Computed values

In experiments on Ge (Fd-3m), the volume is 22.64 Å³/atom (298 K, diffraction).
Q: What does GGA-PBEsol give for beta-tin Ge (I41/amd)?
A: The atomic volume is 18.3 A^3/atom.

Task: estimate the SevenNet-l3i5 (machine-learned potential) result for TaMo3 (No. 139).
Answer: atomic volume 16.5 A^3/atom

Experiment gives LaRh3 (R-3m) a volume of 18.06 Å³/atom (diffraction).
Q: What does RPBE give for LaRh3 (No. 166)?
A: The atomic volume is 18.9 A^3/atom.

Task: estimate the AM05 result for CaHfNi2C2 (No. 115) (ε_biax = -1% in the (001) plane).
Answer: atomic volume 13.8 A^3/atom